Crystal, Symmetry, System, Functional, Result, experiment
BaCu2SnSe4, P3121, -, DFT-HSE06, calculated band gap 1.18 eV, "BaCu2SnSe4 (orthorhombic, Ama2): band gap = 1.72 eV"
Ba2YTaO6, #87, V_Ta^0 center, DFT-r2SCAN, net magnetic moment of the vacancy supercell relative to the pristine supercell 1 μ_B, -
CH3NH3TlGe2Cl5F, #1, -, r2SCAN+rVV10, mean atomic volume 17.4 Å³ per atom, -
ordered Sn0.1Ge0.9, #13, -, DFT-HSE06, calculated minimum direct energy gap 0.52 eV; calculated Eg (with SOC) 0.38 eV, "Sn0.1Ge0.9 (alloy, Fd-3m): smallest direct gap = 0.53 eV (film, 59 nm, 82 K, photovoltage spectroscopy)"